* C4H5BrN2O in P-1, #2, -1% (001) biaxial strain: HSE06+D3 lattice constant a 6.077 Å, lattice constant b 6.972 Å, lattice constant c 7.704 Å, density 2.015 g/cm³, mean distance to the nearest neighbour 1.224 Å, shortest distance from C to its first shell of neighbours 1.087 Å
* Co5Ti3 in Cmmm, #65, uniaxial strain ε = +0.5% along [001]: DFT (PBEsol) lattice constant a 6.398 Å, lattice constant b 7.619 Å, lattice constant c 3.880 Å, density 7.696 g/cm³, mean distance to the nearest neighbour 2.432 Å, shortest distance from Co to its first shell of neighbours 2.387 Å
* HfLuNO2 in Imma, #74, under 2.5 GPa pressure: DFT (r2SCAN) lattice constant a 5.576 Å, lattice constant b 8.110 Å, lattice constant c 5.533 Å, density 10.61 g/cm³, mean distance to the nearest neighbour 2.105 Å, mean distance from the Lu site to its 5 nearest neighbours 2.303 Å
* BeHg3Te5Zn in Pm, #6, -2% (001) biaxial strain: hybrid DFT (HSE06) lattice constant a 7.562 Å, lattice constant b 4.360 Å, lattice constant c 18.70 Å, density 7.146 g/cm³, mean distance to the nearest neighbour 2.641 Å, shortest distance from Hg to its first shell of neighbours 2.779 Å
* tetragonal scheelite bismuth vanadium tetraoxide, uniaxial strain ε = -1% along [001]: hybrid DFT (HSE06) lattice constant a 5.125 Å, lattice constant c 11.52 Å, density 7.113 g/cm³, mean distance to the nearest neighbour 1.831 Å, shortest distance from O to its first shell of neighbours 1.710 Å, longest distance from O to its first shell of neighbours 1.710 Å; vs measured: unstrained BiVO4 (pucherite, Pbcn): density 6.57 g/cm³; unstrained BiVO4 (tetragonal scheelite type, I41/a): a = 5.147, c = 11.722 Å
* CaS2C2O6F6 in R-3, +1.2% biaxial strain in the (0001) plane: r2SCAN+D3(BJ) (remark: doubtful: the pseudopotential, basis or grid may have caused an error) lattice constant a 5.303 Å, lattice constant c 30.95 Å, density 2.235 g/cm³; vs measured: unstrained CaS2C2O6F6 (R-3): a = 5.605 Å (synchrotron X-ray powder diffraction)
* MgO3Zn2 in I-4m2, #119, +2% (110) biaxial strain: DFT (PBEsol) lattice constant a 3.225 Å, lattice constant c 13.79 Å, density 4.706 g/cm³, mean distance to the nearest neighbour 1.978 Å, shortest distance from Mg to its first shell of neighbours 1.973 Å, longest distance from Mg to its first shell of neighbours 1.973 Å
* MnHgCl2 in C2/m: DFT (PBEsol) lattice constant a 6.152 Å, lattice constant b 3.576 Å, lattice constant c 9.495 Å, density 5.319 g/cm³, mean distance to the nearest neighbour 2.761 Å, β of the conventional cell 102.6 °
* Au3Mn2 in I4/mmm, #139, +3% (001) biaxial strain: DFT (PBEsol) lattice constant a 3.412 Å, lattice constant c 14.07 Å, density 14.21 g/cm³, mean distance to the nearest neighbour 2.748 Å, shortest distance from Mn to its first shell of neighbours 2.744 Å, longest distance from Mn to its first shell of neighbours 3.412 Å
* Br2Cr2OS in Pmmn, #59, under 1.5 GPa pressure: r2SCAN+rVV10 lattice constant a 3.363 Å, lattice constant b 4.430 Å, lattice constant c 15.53 Å, density 4.475 g/cm³, mean distance to the nearest neighbour 2.272 Å, shortest distance from Cr to its first shell of neighbours 2.090 Å
* AgCuO4Sc2 in C2/m, #12, under 3 GPa pressure: DFT (r2SCAN) lattice constant a 24.29 Å, lattice constant b 3.194 Å, lattice constant c 5.516 Å, density 5.173 g/cm³, mean distance to the nearest neighbour 1.972 Å, shortest distance from Cu to its first shell of neighbours 1.852 Å
* C6H16I2N2Pd in C2/c, #15, under 4 GPa pressure: r2SCAN+rVV10 lattice constant a 7.484 Å, lattice constant b 14.09 Å, lattice constant c 9.678 Å, density 3.248 g/cm³, mean distance to the nearest neighbour 1.265 Å, shortest distance from Pd to its first shell of neighbours 2.101 Å; vs measured: C6H16I2N2Pd (C2/c): a = 7.927, b = 14.691, c = 10.531 Å (single crystal, 100 K, single-crystal X-ray diffraction, on the paper's own axes)
* C6H16CoN10O8 in P-1, #2: HSE06+D3 lattice constant a 6.062 Å, lattice constant b 6.435 Å, lattice constant c 9.442 Å, density 1.968 g/cm³, mean distance to the nearest neighbour 1.148 Å, shortest distance from O to its first shell of neighbours 0.973 Å
* CuNbO3 in P21/c, #14, -2% (001) biaxial strain: DFT (r2SCAN) lattice constant a 5.529 Å, lattice constant b 5.023 Å, lattice constant c 7.893 Å, density 6.220 g/cm³, mean distance to the nearest neighbour 1.909 Å, shortest distance from O to its first shell of neighbours 1.862 Å
* cubic Heusler GaMn3, +2% (111) biaxial strain: DFT (PBEsol) lattice constant a 5.765 Å, density 8.133 g/cm³, mean distance to the nearest neighbour 2.444 Å, shortest distance from Ga to its first shell of neighbours 2.455 Å, longest distance from Ga to its first shell of neighbours 2.510 Å, strain normal to the (111) plane -0.970 %; vs measured: GaMn3 (D0_3, Fm-3m): a = 5.91 Å (cubic, out-of-plane parameter, film on V (001)); unstrained GaMn3 (tetragonal, I4/mmm): density 7184 kg/m³ (300 K, from X-ray cell)
* IrWO4 in I41md: DFT (r2SCAN) lattice constant a 6.522 Å, lattice constant c 6.315 Å, density 10.88 g/cm³, mean distance to the nearest neighbour 1.963 Å